B2 RuGa (space group Pm-3m) | r²SCAN | dω/dP of the highest-frequency phonon 2.4 cm-1/GPa | −d ln ω_max/d ln V 2.46 | lowest Grüneisen parameter among modes from 50 cm-1 upward 2.46 | B 226 GPa
RbCr3O8 (space group C2/m) | r²SCAN+U | dω/dP of the highest-frequency phonon 3.1 cm-1/GPa | −d ln ω_max/d ln V 0.07 | lowest Grüneisen parameter among modes from 50 cm-1 upward -0.02 | B 25 GPa
ZrPtAl (space group P-62m) | r²SCAN | dω/dP of the highest-frequency phonon 4.6 cm-1/GPa | −d ln ω_max/d ln V 2.21 | lowest Grüneisen parameter among modes from 50 cm-1 upward 1.2 | B 165 GPa
TiSnO4 (space group I-4m2) | r²SCAN | dω/dP of the highest-frequency phonon 6.9 cm-1/GPa | −d ln ω_max/d ln V 1.63 | lowest Grüneisen parameter among modes from 50 cm-1 upward -0.92 | B 185 GPa
Sr2Al6O11 (space group Pnnm) | r²SCAN | dω/dP of the highest-frequency phonon 6.1 cm-1/GPa | −d ln ω_max/d ln V 0.76 | lowest Grüneisen parameter among modes from 50 cm-1 upward -0.03 | B 121 GPa
YPtIn (space group P-62m) | r²SCAN | dω/dP of the highest-frequency phonon 3.0 cm-1/GPa | −d ln ω_max/d ln V 1.76 | lowest Grüneisen parameter among modes from 50 cm-1 upward 1.1 | B 110 GPa
Pd13Te3 (space group Fd-3m) | r²SCAN | dω/dP of the highest-frequency phonon 2.1 cm-1/GPa | −d ln ω_max/d ln V 1.51 | lowest Grüneisen parameter among modes from 50 cm-1 upward 1.51 | B 148 GPa
Fe(NH3)2C2O4 (space group C2/c) | r²SCAN+U+rVV10 | dω/dP of the highest-frequency phonon 9.9 cm-1/GPa | −d ln ω_max/d ln V 0.06 | B 22 GPa
zinc-blende GeSi (space group F-43m) | r²SCAN | dω/dP of the highest-frequency phonon 4.8 cm-1/GPa | −d ln ω_max/d ln V 0.97 | lowest Grüneisen parameter among modes from 50 cm-1 upward 0.97 | B 84 GPa
Mn5Si3-type Zr5Si3 (space group P63/mcm) | r²SCAN | dω/dP of the highest-frequency phonon 4.6 cm-1/GPa | −d ln ω_max/d ln V 1.66 | lowest Grüneisen parameter among modes from 50 cm-1 upward 0.0 | B 132 GPa
ReO3-type scandium(III) fluoride | r²SCAN | dω/dP of the highest-frequency phonon 15.2 cm-1/GPa | −d ln ω_max/d ln V 3.20 | lowest Grüneisen parameter among modes from 50 cm-1 upward -2.8 | B 99 GPa; vs measured: bulk modulus = 60 GPa (powder, high-pressure diffraction in silicone oil)
Sc3SbTe3 (space group I4132) | r²SCAN+rVV10 | dω/dP of the highest-frequency phonon 3.0 cm-1/GPa | −d ln ω_max/d ln V 0.62 | lowest Grüneisen parameter among modes from 50 cm-1 upward 0.1 | B 50 GPa